r2SCAN predicts that the Nb3 S5 (1 0 1) surface (P42/n, #86) has a surface formation energy of 0.4 J/m^2.

r2SCAN gives Hf5 Mo1 N6 (C2/m, #12) an E_form of -1.6 eV per atom.

r2SCAN+rVV10 gives the F6 Nb5 S6 (0 0 1) surface (C2/c, #15) a work function Φ of 5.4 eV.

r2SCAN+rVV10 gives Ba2 K6 Sr1 Te6 (R-3, #148) a mean atomic volume of 42 Å³/atom.

r2SCAN gives Ba3 Mg2 (R-3, #148) a mean atomic volume of 50 Å³/atom.

an estimate of Ce³⁺'s light (PBEsol ΔSCF and a learned potential's force constants) gives Ga2 Lu3 O18 Sc1 Sr9 (P-3, #147) an estimated Ce³⁺ Stokes shift of 0.22 eV and an estimated spectral width of each of the two luminescence bands of trivalent cerium at 300 K of 208 meV.

HSE06 gives O20 Re2 Te3 Zn4 (P-3, #147) a calculated band-gap energy of 1.8 eV.

r2SCAN predicts that In3 O20 Rb2 Re5 (C2/c, #15) has an average surface energy γ_avg of the Wulff particle of 0.14 J/m^2, a largest {hkl} Wulff area fraction of 32 %, a flatness of the crystal's equilibrium form of 1.03, a crystal elongation from the Wulff construction of 1.1, a Wulff shape sphericity Ψ of 0.91 and an energy of formation of a 5 nm nanocrystal of -1.746 eV per atom.

r2SCAN gives La15 O16 Re1 S8 Se4 (Pmm2, #25) a total magnetic moment per atom of 0.0 μB per atom.

r2SCANh gives Nb7 O40 Re1 Rh1 Ta7 (Cm, #8) a mean atomic volume of 18 Å³/atom.

HSE06 predicts that Ga2 Ge1 O5 (P6/m, #175) has a calculated E_g (direct) of 4.42 eV.

r2SCAN gives Bi2 Co2 Ge1 Ir1 V1 Zr2 (Imm2, #44) a total magnetic moment per atom of 0.0 μB per atom.

r2SCAN+rVV10 predicts that HfSeS (F-43m) has an elastic shear modulus of 32 GPa and an E-modulus of 78 GPa.

r2SCAN predicts that N2 Ta1 Ti1 (R-3m, #166) has a total magnetic moment per atom of 0.0 μB per atom.

r2SCAN+rVV10 predicts that Mg1 O2 Zn1 (I41/amd, #141) has a bulk modulus of 183 GPa.

r2SCAN+rVV10 gives the Cl1 F2 In1 (0 1 0) surface (Cmcm, #63) an ionization energy (IE) calculated with a semilocal XC functional of 8.60 eV and a χ (semilocal DFT) of 4.87 eV.